Benchmark for CdP2 (I4122)

Lattice constant a. Measurements give 7.683 Å (X-ray diffraction). Calculations give 7.75 Å with r2SCAN and 7.659 Å with PBEsol.

Lattice constant c. Measurements give 4.46 Å (X-ray diffraction). Calculations give 4.427 Å with PBEsol and 4.481 Å with r2SCAN.